First-principles data

Calculations on B3 AlP (ε_biax = +2.4% in the (110) plane) with PET-MAD-S 1.6 (machine-learned potential) yield a volume of 21.3 Å³/atom.
Calculations on PtAg2Au3 (space group P4mm) (with the lattice vectors of PtAg2Cu3) with PBE yield a calculated band gap of 0.00 eV.
With PBEsol, we obtain for CoMgCr4O8 (space group F-43m) (remark: not the ground state) a largest local spin magnetic moment μ_spin of 2.844 Bohr magnetons.
Calculations on NbMoGa10 (space group R-3) with PBE yield a calculated band gap of 0.00 eV.
With PET-OMat-S (machine-learned potential), we obtain for IrNi (space group P4/mmm) (on the lattice of CoNi) a bulk elastic modulus of 592 GPa.
With MACE-MPA-0 (machine-learned potential), we obtain for CdTi4P4S (space group I4/mmm) a formation energy per atom of -0.66 eV per atom.
With PBEsol, we obtain for Li3Ag3PAs (space group P3m1) a volume of 16.3 Å³/atom.
Experimentally, Cs2SiSe4 (C2/m) has a = 15.148, b = 7.599, c = 10.057 Å (298 K, X-ray diffraction, on the paper's own axes). Calculations on Cs2SiSe4 (space group C2/m) with PBEsol yield a lattice parameter a of 15.13 Å, a b lattice parameter of 7.546 Å, a c of 10.01 Å, a crystal density of 4.170 g/cm3, a mean NN distance of 2.656 Å and a β (conventional cell) of 121.8 °.
Calculations on 2H-SiC (space group P63mc) with AM05 yield a total energy with respect to the Pm structure of -789.9 meV/atom.
With CHGNet 0.3.0 (machine-learned potential), we obtain for ordered Ge0.625Si0.375 (space group P3m1) (uniaxially strained by -1.6% along [11-20]) (remark: without LO-TO splitting) a highest Γ-point phonon frequency of 385 cm⁻¹.
Calculations on Mg2ZnO3 (space group P-3m1) (+3% strain along [0001], no Poisson relaxation) with SevenNet-0 (machine-learned potential) yield a strain energy of 7.630 meV/atom and a uniaxial stress (+ tensile, − compressive) of 8.349 GPa.
Calculations on RhCo (space group P3m1) (ε_biax = -2.4% in the (0001) plane) with MACE-MPA-0 (machine-learned potential) yield a volume of 12.5 Å³/atom.
With PBE0, we obtain for Al4Se3S (space group P3m1) a calculated band gap of 2.59 eV.
Calculations on a two-dimensional crystal of ScSbSeTe2 with MACE-MPA-0 (machine-learned potential) yield an average in-plane Young's modulus Y_2D of 50.54 N/m.
Calculations on L10 NiPt (space group P4/mmm) (without spin polarization) with PBEsol yield an energy with respect to the ferromagnetically initialized state of 21.59 meV per Ni atom.
Calculations on ordered In0.25Ga0.5Al0.25Sb (space group R3m) (uniaxially strained by -2% along [11-20]) with PBEsol yield a calculated band gap of 0.00 eV.
With r2SCAN, we obtain for ZrSi5C6 (space group P3m1) a CBM effective mass of 0.83 m0.
With PBEsol, we obtain for La3Tl (space group Pm-3m) ((001) in-plane biaxial strain of +1.5%, no out-of-plane cell relaxation) a mean NN distance of 3.540 Å, a d_min(La–first shell) of 3.540 Å and a maximum first-shell La–neighbour separation r_max of 3.566 Å.
Calculations on ordered Hf0.75Ti0.25C (space group Cmmm) with PBE yield a maximum first-shell Hf–neighbour separation r_max of 2.323 Å.
With rev-vdW-DF2, we obtain for WS3 (space group P-421m) a lattice parameter a of 11.48 Å, a c of 3.754 Å, a crystal density of 3.756 g/cm3, a mean NN distance of 2.178 Å, a d_min(S–first shell) of 2.133 Å and a maximum first-shell S–neighbour separation r_max of 2.314 Å.
Calculations on Li2PNO2 (space group Cmc21) (+3% biaxial strain in the (010) plane, other dimensions held) with revPBE+D3(BJ) yield a CBM effective mass of 0.56 m0.
Calculations on InBP2 (space group R3m) with LDA yield a density of states within about 0.2 eV of the Fermi energy of 0.081 states/eV per atom.
With r2SCAN, we obtain for MgCuO2 (space group P-6m2) (-1% biaxial strain in the (0001) plane) a lattice parameter a of 3.470 Å, a c of 4.101 Å, a crystal density of 4.653 g/cm3 and a relative change in the (0001) interplanar spacing of 0.782 %.
As measured, BaTiO3 (P4mm) has a band gap of 3.3 eV (tetragonal). With PBE, we obtain for tetragonal BaTiO3 (space group P4mm) a calculated band gap of 1.77 eV.
Calculations on CaSi2 (space group I41/amd) with revPBE yield a density of states within about 0.2 eV of the Fermi energy of 0.272 states/eV per atom.
With PBE, we obtain for LiLu4Mn3Sn4 (space group Cm) a magnetization M of 0.56 μ_B/atom.
Calculations on WReO6 (space group P4/mmm) (sheared by +2.4% between the [001] and [100] axes) with SevenNet-l3i5 (machine-learned potential) yield a strain energy of 1.439 meV/atom and a τ_shear of 1.373 GPa.
With PBE, we obtain for TiHfCN (space group R-3m) (uniaxially strained by +1% along [11-20]) a calculated band gap of 0.00 eV.
With MACE-MPA-0 (machine-learned potential), we obtain for ordered In0.5Ga0.5Sb (space group P3m1) a bulk elastic modulus of 44 GPa.
Calculations on ordered GeS0.5Se0.5 (space group P21/m) (uniaxially strained by -0.75% along [010]) with LDA yield a directional harmonic mean hole mass ⟨1/m_h*⟩⁻¹ of 0.366 m0, a strain energy of 0.289 meV/atom and a uniaxial stress (+ tensile, − compressive) of -0.558 GPa.
Calculations on AuLaH4 (space group Cmmm) (4.5 GPa) with r2SCAN yield a density of states within about 0.2 eV of the Fermi energy of 0.079 states/eV per atom.
In the lab, unstrained BaZrO3 (Pm-3m) shows a volume of 14.73 Å³/atom (diffraction). Calculations on cubic BaZrO3 (uniaxially strained by +2.25% along [001]) with PBE yield a volume of 15.3 Å³/atom.